{"formula": "BaV2O6(001) surface", "sg": "No. 21", "xc": "r²SCAN", "surface energy [J/m2]": 0.56}
{"formula": "Ga4Cr2O9", "sg": "No. 12", "case": "temperature: 300", "xc": "Boltzmann equation in PET-OMat, on a structure that the potential relaxed and DFT didn't", "mean lattice thermal conductivity at 300 K by the Boltzmann equation in a learned potential [W/(m K)]": 16.60, "lattice thermal conductivity in its best direction at 300 K by the Boltzmann equation in a learned potential [W/(m K)]": 18.93, "lattice thermal conductivity in its worst direction at 300 K by the Boltzmann equation in a learned potential [W/(m K)]": 13.60, "ratio of the best direction's lattice thermal conductivity to the worst's at 300 K by the Boltzmann equation in a learned potential": 1.39, "mean lattice thermal conductivity with one isotope of each element at 300 K by the Boltzmann equation in a learned potential [W/(m K)]": 16.79, "mean width of the phonons, as a share of their frequency, at 300 K by the Boltzmann equation in a learned potential [%]": 0.85}
{"formula": "FeBi2", "sg": "No. 140", "xc": "r²SCAN", "formation energy [eV/atom]": 0.36}
{"formula": "Ge2Te3", "sg": "No. 12", "xc": "r²SCAN+rVV10", "shear modulus [GPa]": 6, "Young's modulus [GPa]": 15}
{"formula": "Ca2Fe2N3", "sg": "No. 12", "xc": "r²SCAN", "shear modulus [GPa]": 56, "Young's modulus [GPa]": 144}
{"formula": "NaTa3O8", "sg": "No. 14", "xc": "r²SCAN", "volume [Å³/atom]": 12.1, "experimental value": "NaTa3O8 (Ibam): volume 11.05 Å³/atom (diffraction)"}
{"formula": "CsCl-type AgF(110) surface", "xc": "r²SCAN", "ionization energy [eV]": 6.12}
{"formula": "CdI2-type GeTe2(0001) surface", "xc": "r²SCAN+rVV10", "surface energy [J/m2]": 0.19}
{"formula": "monoclinic ZnMoO4", "xc": "r²SCANh", "calculated least direct gap [eV]": 3.43, "calculated band gap with spin-orbit coupling [eV]": 3.40, "density [g/cm³]": 5.76, "energy above competing phases [meV/atom]": -23, "experimental value": "band gap 3.22 eV (wolframite), band gap 3.17 eV (powder, diffuse reflectance); ZnMoO4 (P-1): density 4.34 g/cm³"}
{"formula": "Bi2OF4", "sg": "No. 15", "case": "gap: own, wavelength: 193, period: 100, width: 30, height: 150", "xc": "r²SCAN+rVV10, with independent particles", "film's refractive index n at 193 nm": 2.52, "film's extinction coefficient k at 193 nm": 1.10}
{"formula": "FePO4-II", "xc": "HSE06 with independent particles, at long wavelengths", "long-wave birefringence by independent particles on HSE06's bands": 0.140, "long-wave refractive index by independent particles on HSE06's bands": 1.86, "experimental value": "FePO4 (heterosite, Pnma): refractive index 1.89 (at 589 nm, middle principal value, natural mineral, may contain Mn)"}
{"formula": "Hf3Nb2B6", "sg": "Cmmm", "xc": "r²SCAN", "energy above competing phases [meV/atom]": 5, "states at Fermi level [per eV per atom]": 0.28}
{"formula": "Rb2LaCl5", "sg": "No. 62", "xc": "r²SCAN", "net magnetic moment [μB/atom]": 0.00}
{"formula": "Y3AgN", "sg": "Imma", "xc": "HSE06", "calculated band gap [eV]": 0.00}
{"formula": "Bi2AsSe(11-26) surface", "sg": "No. 166", "xc": "r²SCAN+rVV10", "work function [eV]": 4.35}
{"formula": "SmPdGa", "sg": "No. 62", "xc": "phonons alone in r²SCAN, at 300 K", "mean free path of electrons at 300 K [nm]": 3.36, "phonon-limited resistivity at 300 K in r2SCAN, with any correction for spin-orbit coupling [μΩ cm]": 61.21}
{"formula": "La3Mg4Si4", "sg": "Immm", "xc": "r²SCAN, for the best-conducting or the mean polarisation", "remark": "above a zero of ε1 at 0.39 eV that is too damped to count", "energy of the lowest plasmon for the best-conducting or the mean polarisation [eV]": 13.26}
{"formula": "BaAgSeF", "sg": "P4/nmm", "case": "(112) surface", "xc": "r²SCAN+rVV10", "surface energy [J/m2]": 0.72}
{"formula": "SbP3O9", "sg": "Cc", "xc": "r²SCAN", "largest coupling of a longitudinal thickness vibration [%]": 8.5, "largest longitudinal piezoelectric strain coefficient [pC/N]": 10.7, "largest longitudinal piezoelectric stress coefficient [C/m²]": 0.84, "largest transverse coefficient e31,f of a clamped film [C/m²]": 0.59, "largest longitudinal piezoelectric voltage coefficient [mV m/N]": 114.0, "largest harvesting figure e31,f²/ε [GPa]": 3.5}
{"formula": "Mn7Pd9", "sg": "No. 139", "xc": "r²SCAN", "shear modulus [GPa]": 67, "Young's modulus [GPa]": 174}
{"formula": "Ga4TiO8", "sg": "No. 12", "xc": "r²SCANh", "formation energy [eV/atom]": -2.40}
{"formula": "KYGeS4", "sg": "No. 4", "xc": "an independent-particle absorption spectrum (r²SCAN, shifted to HSE06's gap)", "calculated height of the onset of absorption above the band gap [eV]": 0.17, "birefringence at 589 nm": 0.127, "refractive index at 589 nm": 2.26}
{"formula": "Ti4Ni2P3", "sg": "No. 38", "xc": "r²SCAN", "formation energy [eV/atom]": -1.13}
{"formula": "Y3Cu2Ga9", "sg": "No. 71", "xc": "r²SCAN", "volume [Å³/atom]": 17.8}
{"formula": "Ga2Se5", "sg": "I4/m", "xc": "r²SCAN", "shear modulus [GPa]": 24, "Young's modulus [GPa]": 54}
{"formula": "chalcopyrite ZnSiAs2", "sg": "I-42d", "xc": "PBEsol, with HSE06's band energies", "weighted electron mobility, the mobility times the density-of-states mass to the power 3/2 [cm²/(V s)]": 190, "electron mobility along c, where the crystal is tetragonal, trigonal or hexagonal [cm²/(V s)]": 270, "valley factor of the electrons": 1.9}
{"formula": "Nb5SiB2 T2 phase", "xc": "r²SCAN, from the optical spectrum", "plasma energy of the free electrons [eV]": 3.11}
{"formula": "Y2Ag3", "sg": "No. 139", "xc": "r²SCAN", "formation energy [eV/atom]": -0.30}
{"formula": "ScCoGa5", "sg": "No. 123", "xc": "r²SCAN", "bulk modulus [GPa]": 105}
{"formula": "ZnAlPSe", "sg": "No. 160", "xc": "HSE06", "calculated band gap [eV]": 2.89}
{"formula": "Ba2MgCoV2F14", "sg": "C2/c", "xc": "r²SCAN+U", "free path beyond which half of the heat is carried at 300 K by the Boltzmann equation in r2SCAN+U [nm]": 4.5, "share of the heat-carrying phonons' scattering that is by four-phonon collisions at 300 K by the Boltzmann equation in r2SCAN+U [%]": 15.2}
{"formula": "chalcopyrite MgSnAs2", "sg": "I-42d", "xc": "HSEsol", "static dielectric constant": 11.5}